Computed values

- D03 Fe3Ge: DFT-r2SCAN theoretical band gap 0.0 eV
- Sb6S2Se2Te5 (C2/m), 2D form, 1-layer slab: GAM theoretical band gap 0.7 eV
- CrPd4 (I4/m): DFT-HSE06 (remark: not the ground state) theoretical band gap 0.0 eV
- RaBiO2I(100) slab (Cmcm), 12.3 Å thin film: DFT-HSE06 theoretical band gap 2.4 eV
- InMnI3 (C2/m): HSE12 (remark: not the ground state) theoretical band gap 3.2 eV
- Bi2InS4Cl (C2/m), (010) surface, 9.7 Å film: DFT-HSE06 theoretical band gap 2.4 eV
- Ca-Ga-Al compound Ca4Ga2Al (R-3m), (10-11) face, 13.1 Å thin film: DFT-HSE06 theoretical band gap 0.0 eV
- HgGa4P4Se(11-20) slab (R3m), 3.9 Å thin film: DFT-PBEsol theoretical band gap 1.7 eV
- Nb-Ru-Rh-Al compound NbRuRhAl (P4mm): r2SCAN+SOC theoretical band gap 0.0 eV
- magnesium cadmium telluride (MgCd2Te3) (Cmc2_1), (110) face, 13.5 Å thin film: sX-LDA theoretical band gap 2.2 eV
- MoSSe (Pmma), 2D form, 1-layer slab: r2SCAN+D3(BJ) theoretical band gap 1.6 eV; vs measured: MoSSe (P3m1): optical gap 1.78 eV (film, 1 layer, 0 K, photoluminescence of the neutral exciton)
- Ir-Pt compound Ir5Pt (P4/mmm), (110) face, 7.7 Å thin film: DFT-PBEsol theoretical band gap 0.0 eV
- gold gallium tin antimonide (Au4GaSnSb2) (I4/mmm), (100) face, 5.6 Å thin film: HISS theoretical band gap 0.0 eV
- Rh-Ga compound Rh3Ga (Pm-3m): HSE12s theoretical band gap 0.0 eV
- Al4N2PAs (P3m1): DFT-r2SCAN theoretical band gap 0.0 eV
- W2S3Te (P2/m): r2SCAN+D3(BJ)-ATM+SOC theoretical band gap 0.8 eV
- Zn2InSb2 (P-3m1): HSEsol theoretical band gap 0.0 eV
- calcium palladium aluminum silicide (CaPdAlSi2) (I-4m2), (100) face, 6.1 Å thin film: DFT-r2SCAN theoretical band gap 0.0 eV
- Ru-Zn compound RuZn3 (I4/mmm), (100) face, 5.6 Å thin film: DFT-PBEsol theoretical band gap 0.0 eV
- magnesium zinc telluride (MgZnTe2), (110)-oriented film, thickness: approx. 11 Å: HISS theoretical band gap 3.1 eV
- inverse trirutile Cr2WO6 (P4_2/mnm): AM05 (remark: not the ground state) theoretical band gap 0.0 eV
- Eu2H3Br (P-3m1): DFT-HSE06 theoretical band gap 1.0 eV
- Cs2GeSeTe (P21/m), (010) surface, 8.8 Å film: DFT-HSE06 theoretical band gap 1.5 eV
- francium rubidium bromide (Fr4RbBr5) (Immm): HSEsol theoretical band gap 4.9 eV
- lead cadmium tin telluride (Pb2CdSnTe4) (P4mm): DFT-r2SCAN theoretical band gap 0.0 eV
- Mg-Pd-Ag compound Mg3Pd2Ag3 (P-62m): optB88-vdW theoretical band gap 0.0 eV
- double perovskite La2MnNiO6(010) slab (P2_1/c), 10.8 Å thin film: DFT-r2SCAN theoretical band gap 1.1 eV; vs measured: bulk La2MnNiO6 (P21/c): band gap 1.4 eV
- Cs2In2As2S, (110)-oriented film, around 12 Å in thickness, indices relative to the ordered structure's axes, outermost Cs exchanged for Rb: HSE12 theoretical band gap 1.9 eV
- Mg2Cd6TeSSe6 (P1): AM05 theoretical band gap 1.1 eV
- Ga6S6Te2Se (C2/m): r2SCAN+D3(BJ) theoretical band gap 0.0 eV
- MgHg2SSe2(110) slab (Cmc2_1), 12.6 Å thin film: DFT-PBEsol theoretical band gap 1.2 eV
- zirconium carbide (Zr3C) (R-3m): DFT-HSE06 theoretical band gap 0.0 eV